DFT results

compound, symmetry, method, result, measured
LiAl2B6, P6/mmm, PBE, density 2.68 g/cm³; cohesive energy 5.23 eV/atom; states at Fermi level 0.16 per eV per atom, -
CaRhSi₃, Cmmm, r²SCAN, density 4.18 g/cm³; cohesive energy 4.89 eV/atom; states at Fermi level 0.381 per eV per atom, -
Zn₂Ni₃SbO₈, R3̄m, r²SCAN, volume 11 Å³/atom, -
Sr2CuSi2O7, P-421m, r²SCAN, largest atomic moment 0.69 μB; magnetisation 0.00 T; lead of parallel spins over the best other order -4 meV per magnetic atom, -
Ni₈MnS₈, Fm3̄m, r²SCAN, formation energy -0.5 eV/atom, -
LuCl3, P63/mmc, r²SCAN, density 3.29 g/cm³; energy above competing phases 76 meV/atom; cohesive energy 4.55 eV/atom, "LuCl3 (monoclinic, C2/m): density = 3.98 g/cm³ (298 K, X-ray density)"
La₂YSe₃Cl₃, P6̄2m, PBE, magnetic moment 0.0 μB/atom, -
C49 TiSi2, Cmcm, r²SCAN, magnetic moment 0.0 μB/atom, -
B33 TiNi, Cmcm, r²SCAN, volume 14 Å³/atom, TiNi (P21/m): volume = 13.68 Å³/atom (diffraction)
LiSr2Ir3, R-3m, r²SCAN, formation energy -0.3 eV/atom, -
tetragonal BaO2, I4/mmm, G₀W₀@HSE06, least direct gap by G0W0 from HSE06 5.22 eV; excess of the least direct gap over the band gap by G0W0 from HSE06 0.00 eV, -
Li₃AlP₂, Ibam, PBE, magnetic moment 0.0 μB/atom, -
Cs2NaGaF6, C2/m, r²SCAN, density 3.71 g/cm³; energy above competing phases 94 meV/atom; cohesive energy 4.03 eV/atom, -
KTi₃Cl₆, R3̄, r²SCAN+rVV10, formation energy -1.8 eV/atom, -
Ni₃O₄(OH)₂, P1̄, r²SCAN+rVV10, magnetic moment 0.2 μB/atom, -
ZrSeS, P3̄m1, r²SCAN+rVV10, magnetic moment 0.0 μB/atom, -